DFT results

According to Stillinger-Weber (force field), gallium nitride (under uniaxial strain of -1.2% in the [1-100] direction) has a strain energy of 1.451 meV per atom and a stress along the uniaxial loading direction (positive for tension) of -3.279 GPa.
At the GGA-PBEsol level, BaTe3 [P-421m] (remark: doubtful) shows an average high-frequency dielectric constant of 18.98 and a directionally averaged long-wavelength refractive index of 4.357.
According to GFN1-xTB (tight binding), wurtzite gallium arsenide [P6<sub>3</sub>mc, hexagonal] has an atomic volume of 24.1 Å³ per atom. When GaAs (F-43m) is measured, the volume is 22.59 Å³/atom (diffraction).
According to LDA, TiSnSe<sub>2</sub>Te<sub>2</sub> [P3m1, trigonal] (remark: doubtful: it relaxed to a cell whose proportions differ from the given one's by over 8%) has an E<sub>f</sub> of -0.43 eV/atom.
According to SCAN, GeSi<sub>3</sub> [R3m, rhombohedral] (at p = 1.5 GPa) has a lowest Γ-point phonon frequency excluding acoustic modes (imaginary reported as negative) of 85.15 cm⁻¹.
According to PET-OMat-S (machine-learned potential), TiSi<sub>4</sub>C<sub>5</sub> [P3m1, trigonal] has an atomic volume of 11.1 Å³ per atom.
At the PBE+U level, gold dioxide [Fd-3m, cubic] (remark: doubtful) shows a density of states within about 0.4 eV of the Fermi energy of 0.903 states/eV per atom.
According to optB88-vdW, zinc silicon nitride [P-6m2, hexagonal] has a density of states within about 0.2 eV of the Fermi energy of 0.270 states/eV per atom and an average Fermi velocity of 4.999 10⁵ m/s.
At the SevenNet-0 (machine-learned potential) level, Fe4SnSi3 [R3] (+0.5% uniaxial strain along [0001]) shows an atomic volume of 12.6 Å³ per atom.
At the MACE-MPA-0 (machine-learned potential) level, D019 Ti3Ga [P63/mmc] shows an atomic volume of 16.4 Å³ per atom. When it is measured, the volume is 16.54 Å³/atom (diffraction).
According to GGA-PBEsol, GaInAs<sub>2</sub> [Aem2, orthorhombic] (under uniaxial strain of -1.5% in the [001] direction) has a computed E<sub>g</sub> of 0.00 eV. Measurements on Ga0.5In0.5As (alloy, F-43m) find a band gap of 0.72 eV (polycrystal, 300 K, direct, n = 5e16 to 2.5e18 cm-3, photoconductivity).
According to SevenNet-l3i5 (machine-learned potential), Pb3ZrTi2O9 [P4mm] (-3% biaxial strain in the (001) plane) (remark: doubtful: it relaxed to a cell whose proportions differ from the given one's by over 8%) has an atomic volume of 14.6 Å³ per atom.